With MACE-MPA-0 (machine-learned potential), we obtain for cubic LiTiPtAl (space group #216) a G_VRH of 82.33 GPa, an aggregate Young's modulus Y (VRH) of 208.5 GPa, an elastic stiffness constant C11 of 210.8 GPa, an elastic stiffness constant C12 of 117.7 GPa, an elastic stiffness constant C44 of 120.6 GPa and a Voigt-Reuss-Hill Poisson ratio ν_VRH of 0.266.

Calculations on monoclinic AlTaO4 (aluminum tantalate) (space group #12) with PET-OMAD-S (machine-learned potential) yield a cell volume per atom of 11.8 Å³/atom. Experiment gives it a volume of 11.73 Å³/atom (diffraction).

With r2SCAN+D4, we obtain for trigonal K3ClBr2 (space group #164) (at p = 0.5 GPa) a lowest zone-center optical phonon frequency (negative if imaginary) of 63.78 cm⁻¹, an average high-frequency dielectric constant of 2.429, a mean long-wavelength refractive index of 1.558 and a double refraction (n_e − n_o) of -0.002.

With PBEsol0, we obtain for Zr2PbGeS6Se2 (space group Cm) (at 4.5 GPa) a theoretical electronic band gap of 1.45 eV.

With DFT-PBEsol, we obtain for tetragonal CdMg2S3 (space group #119) (remark: without LO-TO splitting) a top zone-centre optical mode of 369 cm⁻¹.

With DFT (r2SCAN), we obtain for Mg3Zn4O7 (space group R3m) (+3% biaxial strain in the (0001) plane) an E(ε) − E(0) of 16.95 meV/atom and an average in-plane stress (tensile positive) of 7.460 GPa.

With DFT (LDA), we obtain for monoclinic CaCoS2O8 (space group #12) a maximum spin magnetic moment on a single atom of 2.660 μB.

With DFT (r2SCAN), we obtain for Sc2InAl2N5 (space group C2/m) (-1% biaxial strain in the (001) plane) (remark: without LO-TO splitting) a top zone-centre optical mode of 725 cm⁻¹.

With DFT-PBEsol, we obtain for orthorhombic ZrZnInAl (space group #47) a D(E) averaged from about 0.2 eV below to about 0.2 eV above E_F of 0.260 states/eV per atom, a mean magnitude of the group velocity on the Fermi surface of 8.019 10⁵ m/s, a G_VRH of 68.34 GPa, an aggregate Young's modulus Y (VRH) of 168.3 GPa, a direction-averaged Drude plasma frequency of 5.333 eV and a ⟨ρλ⟩ (orientational average) of 15.95 10⁻¹⁶ Ω m².

Calculations on trigonal CdZn7S4Se4 (space group #156) with DFT-PBEsol yield a formation energy per atom of -0.70 eV atom⁻¹.

Calculations on trigonal CsGaAsH (space group #156) with HLE16 yield a conduction-band effective mass of 0.12 m_0.

Calculations on tetragonal AgMn2InTe4 (space group #121) (+0.75% (001) biaxial strain) with MACE-MPA-0+D3(BJ) (machine-learned potential) yield a cell volume per atom of 32.2 Å³/atom.

With DD-RSH-CAM, we obtain for monoclinic Gd2Si2O7 (gadolinium pyrosilicate) (space group #12) (+1.5% biaxial (100) strain at constant perpendicular cell length) a theoretical electronic band gap of 8.10 eV.

Calculations on tetragonal Al3NiPt4 (space group #139) with HSEsol yield a theoretical electronic band gap of 0.00 eV.

Calculations on Be2Cd2ZnHgS6 (space group Cm) (+1.5% shear strain between [100] and [010]) with DFT (r2SCAN) yield a lowest zone-center optical phonon frequency (negative if imaginary) of 25.01 cm⁻¹, an average high-frequency dielectric constant of 5.786 and a mean long-wavelength refractive index of 2.405.

With DFT-PBEsol, we obtain for tetragonal HfTi2In (space group #123) a theoretical electronic band gap of 0.00 eV.